Computed values

Au2Al (P-62m) was studied in optB88-vdW, where its theoretical electronic band gap equals 0.0 eV. When Au2Al (phase not stated) is measured, the band gap is 0 eV (metallic, no gap).
Co3NiF4Br4 (No. 8) was studied in HISS, where its theoretical electronic band gap equals 4.4 eV.
Within rev-vdW-DF2, AgFeI4 (I-4) (remark: not the ground state; doubtful: the gap is so narrow that the bands may be crossed or inverted) is found to have a theoretical electronic band gap of 0.1 eV.
ordered Hf0.5Zr0.5RuBi (No. 115) (at the lattice parameters of HfZrRu2Sb2) was studied in DFT (PBEsol), where its theoretical electronic band gap equals 0.0 eV.
Within r²SCAN+SOC, NbRu2Ga (Fm-3m) (on the lattice of VRu2Ga) is found to have a theoretical electronic band gap of 0.0 eV.
Within HISS, TaGe2 (No. 139) is found to have a theoretical electronic band gap of 0.0 eV. Experiment gives TaGe2 (phase not stated) a band gap of 0 eV (metallic, no gap).
D022 NbPd3 (-1.5% biaxial strain in (110), no Poisson relaxation) was studied in r²SCAN-L, where its theoretical electronic band gap equals 0.0 eV.
Within DFT-LDA, MgGeSb2O8 (No. 12) is found to have a theoretical electronic band gap of 0.7 eV.
LaNiO4 (No. 2) (ε = +2% along [001], all other strain components zero) was studied in HSE06 hybrid DFT (remark: doubtful), where its theoretical electronic band gap equals 2.2 eV.
Within HSEsol, ScVO4 (No. 13) is found to have a theoretical electronic band gap of 3.3 eV. In experiments on ScVO4 (I41/amd), the optical gap is 3.49 eV (77 K, lowest band of the luminescence excitation spectrum).
ordered MoGe0.2Si0.8 (No. 123) was studied in r²SCAN+rVV10+SOC, where its theoretical electronic band gap equals 0.0 eV.
ordered Sn0.25Ge0.75O (No. 1) (+2.25% biaxial strain in (001), no Poisson relaxation) was studied in TASK, where its theoretical electronic band gap equals 2.6 eV.
Mg2CdCuS4 (No. 160) was studied in DFT-LDA, where its theoretical electronic band gap equals 0.0 eV.
Within DD-r²SCANH, MgS (No. 216) is found to have a theoretical electronic band gap of 5.7 eV.
Within DFT (PBEsol), Rh6ZnAgGa4 (No. 139) is found to have a theoretical electronic band gap of 0.0 eV.
Within DFT (PBEsol), Ga2AlP2As (Cm) (+1.6% uniaxial strain along [100]) is found to have a theoretical electronic band gap of 1.2 eV.